First-principles data

Formula; Space group; Case; Theory; Result; experimental value
SrTiO₃; P4/mmm, no. 123; under +1% of biaxial strain in the (001) plane; GGA-PBE; "unit-cell edge length a 3.981 angstrom; unit cell dimension c 3.917 angstrom"; -
Hf2N2S; P63/mmc; As substituting for S, 1 in 6; GGA-PBEsol; "unit-cell edge length a 3.557 angstrom; unit cell dimension c 12.76 angstrom; ⟨dNN⟩ (dopant site, 12-fold coordination) 2.971 angstrom; relative change in mean atomic volume 1.049 %"; -
HgZn5S3Se3; P3m1; -; GGA-PBEsol; "unit-cell edge length a 3.940 angstrom; unit cell dimension c 19.41 angstrom"; -
Mn₂NiO₃; P3̄m1, no. 164; -; GGA-PBEsol; "unit-cell edge length a 3.076 angstrom; unit cell dimension c 7.170 angstrom; mass density 6.120 g/cm^3; average nearest-neighbor distance 2.117 angstrom; minimum distance between any two atoms 2.092 angstrom"; -
Pt3Se4Te2; P3m1; Nb substituting for Pt (site 2 of 3), 1 in 12; PBE+D3(BJ); "unit-cell edge length a 3.860 angstrom; unit cell dimension c 14.97 angstrom; ⟨dNN⟩ (dopant site, 6-fold coordination) 2.692 angstrom; relative change in mean atomic volume 1.719 %"; -
SnSSe; C2/m; Nb substituting for Sn (next to 2 S and 4 Se), 12.5% Nb; PBE+D3(BJ); "unit-cell edge length a 13.34 angstrom; unit-cell edge length b 3.754 angstrom; unit cell dimension c 6.469 angstrom; ⟨dNN⟩ (dopant site, 6-fold coordination) 2.571 angstrom; relative change in mean atomic volume -1.388 %"; -
tetragonal PbVO₃; -; H-on-O substitution (H_O) (1-fold site), 1 in 18; GGA-PBEsol; "unit-cell edge length a 3.827 angstrom; unit cell dimension c 4.297 angstrom; average distance from the dopant site to its nearest neighbor 1.792 angstrom; relative change in mean atomic volume -5.194 %"; -
4H-Ge; -; substitutional Al dopant (AlGe) (site 2 of 2), 1 in 32; GGA-PBEsol; "unit-cell edge length a 4.011 angstrom; unit cell dimension c 13.19 angstrom; ⟨dNN⟩ (dopant site, 4-fold coordination) 2.454 angstrom; relative change in mean atomic volume -0.146 %"; -
rock-salt TlCl; Fm-3m; -; GGA-PBEsol; unit-cell edge length a 6.333 angstrom; TlCl (Fm-3m): a = 6.3 Å (film)
MoRu; P-6m2; -; GGA-PBEsol; "unit-cell edge length a 2.738 angstrom; unit cell dimension c 4.398 angstrom; mass density 11.46 g/cm^3; average nearest-neighbor distance 2.708 angstrom; minimum distance between any two atoms 2.708 angstrom"; -
NbV3O8; C2/m; W substituting for Nb, 1 in 4; GGA-PBEsol; "unit-cell edge length a 9.213 angstrom; unit-cell edge length b 5.746 angstrom; unit cell dimension c 4.616 angstrom; ⟨dNN⟩ (dopant site, 6-fold coordination) 1.927 angstrom; relative change in mean atomic volume -0.093 %"; -
rock-salt MgS; Fm-3m; -; GGA-PBEsol; "unit-cell edge length a 5.178 angstrom; mass density 2.697 g/cm^3; average nearest-neighbor distance 2.589 angstrom; average distance between S and its 6 nearest neighbours 2.589 angstrom"; a = 5.2 Å (cubic, 298 K), density = 2.68 g/cm³ (cubic, 298 K)
HfNbSnS₆; P3m1, no. 156; Ta-on-Hf substitution (TaHf), 1 in 4; r²SCAN+D3(BJ); "unit-cell edge length a 3.534 angstrom; unit cell dimension c 17.67 angstrom; ⟨dNN⟩ (dopant site, 6-fold coordination) 2.471 angstrom; relative change in mean atomic volume -1.429 %"; -
WMo2TaN4; P-6m2; Sn substituting for Mo, 1 in 8; r²SCAN; "unit-cell edge length a 2.876 angstrom; unit cell dimension c 11.71 angstrom; ⟨dNN⟩ (dopant site, 6-fold coordination) 2.394 angstrom; relative change in mean atomic volume 2.371 %"; -
PtPdSi₂; P2₁/m, no. 11; Fe-on-Pd substitution (FePd), under -3% of biaxial strain in the (010) plane (on the ordered crystal's own axes), 1 in 8; GGA-PBEsol; "unit-cell edge length a 5.376 angstrom; unit-cell edge length b 3.644 angstrom; unit cell dimension c 5.799 angstrom; ⟨dNN⟩ (dopant site, 10-fold coordination) 2.542 angstrom; relative change in mean atomic volume -1.144 %"; -
NaAlGe; P4/nmm, no. 129; -; GGA-PBE; "unit-cell edge length a 4.191 angstrom; unit cell dimension c 7.448 angstrom"; a = 4.164, c = 7.427 Å (diffraction)
β-GaAlO₃; C2/m, no. 12; N-on-O substitution (NO) (next to 3 Al and 1 Ga), 5.56% N; GGA-PBE; "unit-cell edge length a 12.25 angstrom; unit-cell edge length b 2.999 angstrom; unit cell dimension c 5.793 angstrom; ⟨dNN⟩ (dopant site, 4-fold coordination) 2.010 angstrom; relative change in mean atomic volume 0.886 %"; -
rutile IrO₂; -; -; r²SCAN; "unit-cell edge length a 4.508 angstrom; unit cell dimension c 3.177 angstrom"; a = 4.499, c = 3.155 Å (rutile)
GeBi₂Sb₂Se₇; P3m1, no. 156; Sn-on-Bi substitution (SnBi) (site 1 of 2), 1 in 6; rVV10; "unit-cell edge length a 4.150 angstrom; unit cell dimension c 22.42 angstrom; ⟨dNN⟩ (dopant site, 6-fold coordination) 2.977 angstrom; relative change in mean atomic volume -0.720 %"; -
FeB-type TiSi; Pnma; Zr substituting for Ti, 1 in 16; GGA-PBE; "unit-cell edge length a 6.574 angstrom; unit-cell edge length b 3.654 angstrom; unit cell dimension c 5.032 angstrom; ⟨dNN⟩ (dopant site, 7-fold coordination) 2.694 angstrom; relative change in mean atomic volume 1.337 %"; -
PtPdSi; C2/m, no. 12; -; GGA-PBEsol; "unit-cell edge length a 7.061 angstrom; unit-cell edge length b 3.929 angstrom; unit cell dimension c 7.100 angstrom; mass density 12.01 g/cm^3; average nearest-neighbor distance 2.449 angstrom; conventional unit-cell parameter β 112.2 degrees"; -
MoSi₂C₃; P3m1, no. 156; In-on-Si substitution (InSi) (site 4 of 4), 6.25% In; r²SCAN; "unit-cell edge length a 3.129 angstrom; unit cell dimension c 16.08 angstrom; ⟨dNN⟩ (dopant site, 4-fold coordination) 2.117 angstrom; relative change in mean atomic volume 2.097 %"; -
γ-MoC; P6̄m2, no. 187; -; r²SCAN; "unit-cell edge length a 2.910 angstrom; unit cell dimension c 2.818 angstrom"; a = 2.9 Å (γ, hexagonal)
GeSi₅N₈; I4̄, no. 82; Al-on-Si substitution (AlSi) (site 1 of 2), 1 in 10; GGA-PBEsol; "unit-cell edge length a 6.538 angstrom; unit cell dimension c 6.571 angstrom; ⟨dNN⟩ (dopant site, 4-fold coordination) 1.859 angstrom; relative change in mean atomic volume 1.525 %"; -
Sn₂Sb₂SeTe₄; Cm, no. 8; -; GGA-PBEsol; "unit-cell edge length a 13.53 angstrom; unit-cell edge length b 6.113 angstrom; unit cell dimension c 9.594 angstrom; mass density 6.278 g/cm^3; average nearest-neighbor distance 2.915 angstrom; conventional unit-cell parameter β 134.5 degrees"; -
Si₃Ge₃N₈; Pm, no. 6; Bi-on-Ge substitution (BiGe) (site 2 of 3), 1 in 6; GGA-PBEsol; "unit-cell edge length a 7.997 angstrom; unit-cell edge length b 3.040 angstrom; unit cell dimension c 7.820 angstrom; ⟨dNN⟩ (dopant site, 4-fold coordination) 2.129 angstrom; relative change in mean atomic volume 3.350 %"; -
Cd4SSe3; R3m; Ga substituting for Cd (site 2 of 4), 1 in 16; GGA-PBEsol; "unit-cell edge length a 4.259 angstrom; unit cell dimension c 41.65 angstrom; ⟨dNN⟩ (dopant site, 4-fold coordination) 2.438 angstrom; relative change in mean atomic volume -0.328 %"; -
YSc₂N₃; C2/m, no. 12; Zr-on-Y substitution (ZrY), 1 in 5; GGA-PBEsol; "unit-cell edge length a 5.621 angstrom; unit-cell edge length b 9.702 angstrom; unit cell dimension c 3.235 angstrom; ⟨dNN⟩ (dopant site, 6-fold coordination) 2.247 angstrom; relative change in mean atomic volume -1.691 %"; -
TiAl₂; -; slab cut parallel to the (001) plane, about 12 Å thick; GGA-PBEsol; "unit-cell edge length a 3.934 angstrom; unit-cell edge length b 3.934 angstrom; average nearest-neighbor distance 2.712 angstrom; thickness d from the bottommost to the topmost atom 10.25 angstrom"; -
Ge₃Si; R3m, no. 160; As-on-Ge substitution (AsGe) (next to 4 Ge), 1 in 21; GGA-PBEsol; "unit-cell edge length a 3.973 angstrom; unit cell dimension c 19.60 angstrom; ⟨dNN⟩ (dopant site, 4-fold coordination) 2.499 angstrom; relative change in mean atomic volume 0.675 %"; -
KLaF₄; Pmn2₁, no. 31; -; GGA-PBEsol; "unit-cell edge length a 3.819 angstrom; unit-cell edge length b 6.870 angstrom; unit cell dimension c 7.347 angstrom"; -
GaAl₄P₅; Cm, no. 8; -; GGA-PBE; "unit-cell edge length a 6.744 angstrom; unit-cell edge length b 3.894 angstrom; unit cell dimension c 16.05 angstrom"; -